Calculated properties

Formula & Space group & System & Theory & Volume [Å³/atom] & lab value \\
\hline
Cu$_2$ZnSiSSe$_3$ & Cm & 50% unlike-species pairs, Cm ordering & HSE06 hybrid DFT & 21 & - \\
calcia (CaO) & P6$_3$/mmc & - & DFT (PBEsol) & 14 & CaO (Fm-3m): volume 13.94 Å³/atom (298 K, diffraction) \\
La$_2$AsN & Fd-3m & - & MACE-MPA-0+D3(BJ) (machine-learned potential) & 23 & - \\
TiTaNiCu$_2$ & P4/nmm & under biaxial strain of -3.6% in the (110) plane & DFT (PBEsol) & 13 & - \\
In$_7$NP$_6$ & R3m & - & r2SCAN meta-GGA & 24 & - \\
W$_2$Re$_2$S$_5$Te$_3$ & P3m1 & under biaxial strain of +2% in the (0001) plane & SCAN+rVV10 & 20 & - \\
Fe$_3$N$_2$ & I4/mmm & treated as non-magnetic & MS-B86bl & 9 & - \\
C$_6$H$_{14}$Cl$_4$CoP$_2$ & P2$_1$/c & - & HSE06+D3 & 12 & - \\
LuSc2InN4 & P2/m & - & DFT (PBEsol) & 12 & - \\
C$_2$HCl$_5$ & Pnma & - & MACE-MPA-0+D3(BJ) (machine-learned potential) & 22 & - \\
S & C2/c & at 3 GPa & rev-vdW-DF2 & 21 & S (C2/c) at ambient pressure: volume 24.55 Å³/atom (163 K, diffraction) \\
Mo$_2$Ir$_3$Zn & P4/mmm & - & r2SCAN meta-GGA & 14 & - \\
Ca2ZnAsSb & Cmc21 & - & r2SCAN meta-GGA & 26 & - \\
Co$_3$Ni$_2$AgIn$_2$ & R3m & - & BEEF-vdW & 14 & - \\
Mg2STe & Pmc21 & - & r2SCAN meta-GGA & 28 & - \\
Pt4Co4Ge & I4/mmm & - & r2SCAN meta-GGA & 13 & - \\